Calculated properties

When L10 AuCu (space group P4/mmm) (-2% strain applied along the [100] axis) is calculated with r²SCAN (remark: without LO-TO splitting), the ω_max(Γ) is 194 1/cm. When YSc2AlN4 (space group R-3m) (+0.8% biaxial strain in the (10-10) plane) is calculated with PET-OMat-S (machine-learned potential) (remark: without LO-TO splitting), the ω_max(Γ) is 640 1/cm. When palmierite-type Ba3Nb2O8 (-3% equibiaxial strain in (10-10), other strain components zero) is calculated with PBEsol (remark: without LO-TO splitting), the ω_max(Γ) is 886 1/cm. When Ga2MgTe4 (space group P-42m) is calculated with PBEsol (remark: without LO-TO splitting), the ω_max(Γ) is 271 1/cm. We ran r2SCAN+D3(BJ) on titanium tritelluride (space group P21/m) (at 4 GPa) (remark: without LO-TO splitting) and found that its ω_max(Γ) is 276 1/cm. When Cd2Hg2Mg2S5Te (space group C2) (-1.5% strain applied along the [010] axis) is calculated with HSE06 (remark: without LO-TO splitting), the ω_max(Γ) is 336 1/cm. When AgF2H (space group P63/mmc) (+3% shear strain between [1-100] and [0001]) is calculated with r2SCAN+D3(BJ) (remark: without LO-TO splitting), the ω_max(Γ) is 2061 1/cm. We ran HISS on BaO6SrZr2 (space group Imm2) (lattice parameters set to BaSrPb2O6 values) (remark: without LO-TO splitting) and found that its ω_max(Γ) is 791 1/cm. We ran PET-OMat-S (machine-learned potential) on Al5MoNbTi (space group P4/mmm) (remark: without LO-TO splitting) and found that its ω_max(Γ) is 331 1/cm. When aluminium diboride (space group P6/mmm) (+2.4% strain applied along the [11-20] axis) is calculated with PBEsol (remark: doubtful; without LO-TO splitting), the ω_max(Γ) is 971 1/cm. As measured, unstrained AlB2 (hexagonal AlB2-type, P6/mmm) has a highest zone-centre phonon of 980 cm⁻¹ (Raman scattering). When InTa3 (space group P4/mmm) (+2.4% equibiaxial strain in (100), other strain components zero) is calculated with r²SCAN (remark: without LO-TO splitting), the ω_max(Γ) is 172 1/cm. We ran SevenNet-0 (machine-learned potential) on CoGaOsTi (space group F-43m) (remark: without LO-TO splitting) and found that its ω_max(Γ) is 200 1/cm. We ran PBEsol on Ni2PtSc (space group P4/mmm) (at 10 GPa) (remark: without LO-TO splitting) and found that its ω_max(Γ) is 299 1/cm. When molybdenum diboride (space group Pmmn) is calculated with PET-OMAD-S (machine-learned potential) (remark: without LO-TO splitting), the ω_max(Γ) is 763 1/cm. When Ag7O6Ta (space group R3) is calculated with PBEsol (remark: without LO-TO splitting), the ω_max(Γ) is 700 1/cm. When Ru2TaV (space group P4/mmm) (lattice parameters set to ZrVRu2 values) is calculated with HSE12s (remark: without LO-TO splitting), the ω_max(Γ) is 240 1/cm.